We ran mBJ on tetragonal NaInF2Cl2 [P4/mmm] and found that its computed Eg^dir is 5.999 eV.

We ran PBEsol on rhombohedral Ga5N2As2Sb [R3m] (-1% biaxial strain in the (0001) plane) and found that its mean atomic volume is 18.6 Å³/atom.

We ran r²SCAN on tetragonal DyIrSi3 [I4mm] and found that its formation energy from the elements is -0.84 eV atom⁻¹.

When trigonal AuB [P-3m1] is calculated with LDA, the computed Eg is 0.00 eV.

When Sr3PdAs4 [Immm] (+2.4% biaxial strain in the (001) plane, other dimensions held) is calculated with MACE-MPA-0 (machine-learned potential), the frequency of the lowest Γ-point optical mode (negative values denote imaginary frequencies) is 59.67 cm⁻¹.

When YNi4Sn [Cmmm] is calculated with PBEsol, the formation energy from the elements is -0.42 eV atom⁻¹.

When cubic HfIrCoAl [F-43m] is calculated with PBEsol, the second-order elastic constant C12 is 168.2 GPa, the second-order elastic constant C44 is 105.5 GPa, the maximum spin magnetic moment on a single atom is 0.923 μ_B, the Poisson's ratio (Voigt–Reuss–Hill average) is 0.324, the longitudinal sound velocity vl (polycrystalline) is 4.922 km s⁻¹ and the polycrystalline shear wave velocity is 2.514 km s⁻¹.

When rhombohedral Mg3ZnSi2O8 [R-3m] is calculated with r²SCAN, the mean atomic volume is 9.4 Å³/atom.

When HgZn4Se3Te2 [R3m] is calculated with PBEsol, the mean atomic volume is 25.7 Å³/atom.

We ran PBEsol on tetragonal lithium peroxide [P42/mnm] (-1% biaxial strain in the (001) plane) and found that its computed Eg is 3.10 eV. Experiment gives unstrained LiO (P63/mmc) an optical gap of 3.0 eV (powder, 295 K, UV/Vis diffuse reflectance).

When orthorhombic PbZnS2 [Pmn21] is calculated with HSE06, the computed Eg is 1.07 eV.

We ran PBEsol on In3Al2NAs4 [R3m] and found that its formation energy from the elements is -0.20 eV atom⁻¹.

When trigonal Cu2Al3 [P-3m1] (+1% uniaxial strain along [11-20]) is calculated with HSE06, the DOS near EF (about ±0.2 eV) is 0.212 states/eV per atom, the E_strain is 0.722 meV/atom and the uniaxial stress (+ tensile, − compressive) is 1.255 GPa.

When cubic Li2MgIn [Fm-3m] is calculated with HSE06, the mean atomic volume is 18.6 Å³/atom.

When Ga9NAs8 [P31m] (+2.4% biaxial strain in the (10-10) plane) is calculated with r²SCAN, the c-axis lattice parameter is 9.819 Å, the calculated density is 5.208 g/cm³, the mean nearest-neighbor separation is 2.324 Å, the shortest center-to-vertex distance in the N coordination polyhedron is 2.062 Å, the longest N–X distance (X = first-shell neighbor) is 2.093 Å and the strain along the (10-10) plane normal is -1.162 %.

We ran HISS on orthorhombic HfPd2 [Fmmm] and found that its mean atomic volume is 16.9 Å³/atom.